First-principles data

With WC, we obtain for ZrTiO4 (space group I-4m2) (+3% biaxial strain in the (001) plane) a strain energy per atom of 18.56 meV/atom and an avg. in-plane stress (+ = tension) of 7.812 GPa.
Calculations on EuTlSSe (space group R3m, #160) (with the lattice vectors of YbTlSSe) with r2SCAN yield a calculated band-gap energy of 0.00 eV.
With RPBE, we obtain for ScGaO3 (space group C2/m) an electron effective mass m* of 0.46 m0.
Calculations on lanthanum scandate (LaScO3) (space group P3m1, #156) with r2SCAN+rVV10 yield a formation energy per atom of -3.71 eV per atom.
With PBE, we obtain for RhCo (space group R-3m, #166) (under an applied pressure of 1.5 GPa) a N(E) within ~0.2 eV of EF of 1.490 states/eV per atom, a mean magnitude of the group velocity on the Fermi surface of 3.622 10⁵ m/s, a spin polarization near EF of -19.60 % and a largest on-site spin moment of 1.796 μ_B.
With LDA, we obtain for KNa5S6 (space group Amm2) an electron effective mass m* of 0.34 m0.
With EAM (force field), we obtain for CoNi3Al4 (space group P4/mmm) (-0.75% biaxial strain in the (001) plane) a strain energy per atom of 0.067 meV/atom and an avg. in-plane stress (+ = tension) of -0.019 GPa.
With PBE0, we obtain for TiSi3O8 (space group C2) a calculated band-gap energy of 6.93 eV.
Calculations on In2PAs (space group Pm, #6) with GFN1-xTB (tight binding) yield an atomic volume of 27.2 A^3/atom.
Calculations on ZnIn2S2Se2 (space group Cmm2, #35) with PBE (remark: without LO-TO splitting) yield a highest phonon wavenumber at q = 0 (without LO–TO splitting) of 296 cm^-1.
With SevenNet-0 (machine-learned potential), we obtain for CoNi3Si8 (space group Pm-3m) (+1% biaxial strain in the (001) plane, other dimensions held) a strain energy per atom of 2.504 meV/atom and an avg. in-plane stress (+ = tension) of 2.986 GPa.
Calculations on HgCd2S2Se (space group P3m1) with LDA yield an atomic volume of 25.4 A^3/atom.
With LDA+U, we obtain for Sc2Ti2Se7 (space group C2/m, #12) an electron effective mass m* of 0.70 m0.
Calculations on ZnSnNAs (space group R3m) with PET-OMAD-S (machine-learned potential) yield a formation energy per atom of 0.15 eV per atom.
Calculations on TaNbO5 (space group Pmn21, #31) with PBEsol yield a calculated band-gap energy of 2.08 eV.
With HSE06@PBE, we obtain for WMo3O12 (space group Pm, #6) (uniaxial strain ∥ [100]: +1.5%) a calculated band-gap energy of 3.32 eV.
In experiments on AgGaO2 (3-layer polytype, R-3m), the highest zone-centre phonon is 674 cm⁻¹ (powder, Raman). With PBE, we obtain for 2H-AgGaO2 (space group P63/mmc) (remark: without LO-TO splitting) a highest phonon wavenumber at q = 0 (without LO–TO splitting) of 652 cm^-1.
As measured, Mg3P2 (Ia-3) has a band gap of 1.6 eV (approximate value). With PBEsol, we obtain for magnesium phosphide (Mg3P2) (space group P-3m1, #164) a calculated direct gap Eg,dir of 1.765 eV.
Calculations on MgBiSbSe4 (space group C2/m) (-1% uniaxial strain along [100]) with PBE yield a longest Se–X distance (X = first-shell neighbor) of 3.150 Å and a mean transverse strain ε_trans of 0.299 %.
Calculations on AlBCSe (space group P3m1, #156) (with the lattice vectors of AlBCS) with rVV10 yield a N(E) within ~0.2 eV of EF of 0.253 states/eV per atom and a mean magnitude of the group velocity on the Fermi surface of 9.428 10⁵ m/s.
With PBEsol, we obtain for Pt3NiGe2Si2 (space group Pm, #6) (-4.5% (001) biaxial strain, out-of-plane dimension fixed) a N(E) within ~0.2 eV of EF of 0.275 states/eV per atom, a strain energy per atom of 89.92 meV/atom and an avg. in-plane stress (+ = tension) of -23.66 GPa.
With PBE, we obtain for PtNi3Si4 (space group Pm, #6) an atomic volume of 13.0 A^3/atom.
Calculations on Pb2ZrNbO6 (space group P4/mmm, #123) (relaxed from Pmmm) with PBEsol yield a formation energy per atom of -2.30 eV per atom.
With PBEsol, we obtain for MgAuZn2 (space group Fm-3m, #225) a N(E) within ~0.2 eV of EF of 0.191 states/eV per atom and a mean magnitude of the group velocity on the Fermi surface of 13.94 10⁵ m/s.
With rev-vdW-DF2, we obtain for defect chalcopyrite cadmium thioaluminate (space group I-4, #82) (biaxially strained by -1% in the (110) plane) a strain energy per atom of 1.186 meV/atom and an avg. in-plane stress (+ = tension) of -0.854 GPa.
Calculations on Ba2ZrPbO6 (space group P4/mmm, #123) (uniaxial strain ∥ [001]: +1.5%) with GLLB-SC yield an electron effective mass m* of 0.26 m0.
With PBEsol, we obtain for cubic CsPbBr3 (space group Pm-3m) (+5.4% shear strain between [110] and [001]) an average nearest-neighbor distance of 3.161 Å, a shortest Pb–neighbor distance in the first coordination shell of 2.934 Å and a longest Pb–X distance (X = first-shell neighbor) of 2.934 Å.
With PBEsol, we obtain for SrInGa (space group Pnma, #62) a ρ_calc of 5.839 g cm⁻³, an average nearest-neighbor distance of 2.957 Å, a cell parameter a of 7.880 Å, a cell parameter along the b axis of 4.840 Å, a cell length c of 8.118 Å and a mean distance between the gallium site and the 9 closest atoms of 3.157 Å.
With PBE, we obtain for Zn2STe (space group P-4m2) (-2% biaxial strain in the (001) plane) an atomic volume of 24.2 A^3/atom.
Calculations on CdZn2O3 (space group P3m1, #156) (with the lattice vectors of MgZn2O3) with PBEsol yield a calculated band-gap energy of 0.00 eV.
With PBE, we obtain for Sc4InN5 (space group I4/mmm, #139) a Voigt–Reuss–Hill shear modulus of 133.8 GPa, an E_Hill of 324.8 GPa, an elastic modulus C11 of 390.0 GPa, an elastic modulus C12 of 73.77 GPa and an elastic modulus C13 of 112.2 GPa.
Calculations on AlSiGeTaO8 (space group I-4m2, #119) (biaxially strained by +0.5% in the (001) plane) with HSE06@PBE yield a calculated direct gap Eg,dir of 5.946 eV.